DFT results

Formula  Symmetry  Case  Method  Remark  Result  experiment
ZrNbCrN3  Imm2  -  optB88-vdW  doubtful: it includes the strain energy of another functional's geometry  formation energy -1.4 eV per atom  -
monoclinic KNaCr2Se4  C2/m, No. 12  ferromagnetic  optB86b-vdW+U  -  calculated band gap 0.7 eV  -
cesium silver indium chloride double perovskite  -  at p = 1 GPa  DFT-PBE  -  lattice constant a 10.53 Å; density 3.993 g/cm³; mean distance to the nearest neighbour 2.802 Å; shortest distance from Cl to its first shell of neighbours 2.552 Å; longest distance from Cl to its first shell of neighbours 2.711 Å; change in volume -3.539 %  Cs2AgInCl6 (cubic double perovskite (elpasolite), Fm-3m) at ambient pressure: a = 10.47 Å (300 K, powder XRD)
monoclinic ScGaAl2N4  Cm, No. 8  -  DFT-PBEsol  -  hole mass (harmonic mean over directions) 1.632 m_e  -
trigonal LaGaAlSb3  P3m1, No. 156  -  PET-MAD-S 1.6 (machine-learned potential)  -  shear modulus (Hill average) 18.24 GPa; Young's modulus (Hill average) 47.70 GPa; elastic constant C11 68.68 GPa; elastic constant C12 18.83 GPa; elastic constant C13 27.64 GPa; elastic constant C33 92.92 GPa  -
monoclinic CoPt3GeSi3  Pm, No. 6  -  DFT-PBEsol  -  volume 14 Å³ per atom  -
Nb3Te4  P63/m  -2% uniaxial strain along [1-100]  SevenNet-0 (machine-learned potential)  -  energy relative to the unstrained cell 1.878 meV/atom; uniaxial stress, positive in tension -1.128 GPa  -
orthorhombic TiSi2O6  C222, No. 21  -  DFT-PBE  -  formation energy -2.9 eV per atom  -